Computed values

## PdP$_2$O$_6$ (Pmna, #53), +3% uniaxial strain along [100]
r²SCAN results
remark: without LO-TO splitting
highest-frequency Γ mode without LO–TO splitting: 1188 1/cm

## Sb$_4$Se$_3$ (R-3m, #166), -1% uniaxial strain along [1-100]
optPBE-vdW results
remark: without LO-TO splitting
highest-frequency Γ mode without LO–TO splitting: 188 1/cm

## KInO2 (R3m)
GGA-PBEsol results
remark: without LO-TO splitting
highest-frequency Γ mode without LO–TO splitting: 469 1/cm

## LaAg$_2$Al$_2$ (I4/mmm, #139), +0.75% biaxial strain in the (110) plane
r²SCAN results
remark: without LO-TO splitting
highest-frequency Γ mode without LO–TO splitting: 327 1/cm

## B2 NiMn, +1.6% uniaxial strain along [110], other dimensions held
HSE results
remark: without LO-TO splitting
highest-frequency Γ mode without LO–TO splitting: 256 1/cm

## NiCuAl$_2$ (P4/mmm, #123), on the lattice of NiPtAl2
r²SCAN results
remark: without LO-TO splitting
highest-frequency Γ mode without LO–TO splitting: 323 1/cm

## corundum V2O3 (R-3c)
r²SCAN results
remark: doubtful: the cell's symmetry or starting geometry may have kept it from a lower structure; without LO-TO splitting
highest-frequency Γ mode without LO–TO splitting: 570 1/cm

## wurtzite CdTe (P63mc), +1% biaxial strain in the (11-20) plane
Stillinger-Weber (force field) results
remark: without LO-TO splitting
highest-frequency Γ mode without LO–TO splitting: 168 1/cm
measured: unstrained CdTe (F-43m): highest zone-centre phonon = 141 cm⁻¹ (Raman scattering)

## Ru2PtAl3 (Cmmm), at 1.5 GPa
GGA-PBEsol results
remark: without LO-TO splitting
highest-frequency Γ mode without LO–TO splitting: 357 1/cm

## Ca$_2$CoZnO$_2$Se$_2$ (P3m1, #156)
HSE results
remark: not the ground state; without LO-TO splitting
highest-frequency Γ mode without LO–TO splitting: 631 1/cm

## BeAl$_2$Te$_3$Se (P1, #1), -1.5% uniaxial strain along [100]
GGA-PBEsol results
remark: without LO-TO splitting
highest-frequency Γ mode without LO–TO splitting: 476 1/cm

## fluorite-type nickel disilicide, +1.5% biaxial strain in the (110) plane
r²SCAN results
remark: without LO-TO splitting
highest-frequency Γ mode without LO–TO splitting: 336 1/cm

## ordered Si$_{0.1}$Ge$_{0.9}$ (I-4m2, #119), +1.6% uniaxial strain along [110]
GGA-PBEsol results
remark: without LO-TO splitting
highest-frequency Γ mode without LO–TO splitting: 384 1/cm

## Pd$_2$In$_3$ (P-3m1, #164), -2.4% biaxial strain in the (0001) plane, other dimensions held
PET-OMat-S (machine-learned potential) results
remark: without LO-TO splitting
highest-frequency Γ mode without LO–TO splitting: 177 1/cm

## Mg$_4$SnS$_5$ (Immm, #71)
r²SCAN results
remark: without LO-TO splitting
highest-frequency Γ mode without LO–TO splitting: 348 1/cm

## tetragonal Rh2NiInB (P4/mmm, No. 123)
GGA-PBEsol results
remark: without LO-TO splitting
highest-frequency Γ mode without LO–TO splitting: 607 1/cm